At the DFT (r2SCAN) level, Ni3In2S2 (space group R-3m) shows an average volume per atom of 16.1 Å³/atom.

According to DFT (r2SCAN), Re2O5(OH) (space group Amm2, no. 38) has an average volume per atom of 11.9 Å³/atom.

At the DFT (r2SCAN) level, Fe3Cr8S16 (space group P-4m2, no. 115) shows an average volume per atom of 18.2 Å³/atom.

At the DFT (PBE) level, sodium orthoantimonate (space group P2/c, no. 13) (non-spin-polarized) shows an average volume per atom of 12.8 Å³/atom. As measured, Na3SbO4 (P2/c) has a volume of 12.21 Å³/atom (diffraction).

According to DFT (r2SCAN), PdHg (space group I41/amd) has an average volume per atom of 17.6 Å³/atom. In the lab, PdHg (P4/mmm) shows a volume of 16.91 Å³/atom (diffraction).

According to DFT (r2SCAN), La2Au2In (space group P4/mbm, no. 127) has an average volume per atom of 26.8 Å³/atom.

According to r2SCAN+rVV10, Y2Mg3PdSb4 (space group P-3m1) has an average volume per atom of 27.3 Å³/atom.

According to r2SCAN+U, MnV2O7 (space group P-1, no. 2) has an average volume per atom of 15.8 Å³/atom.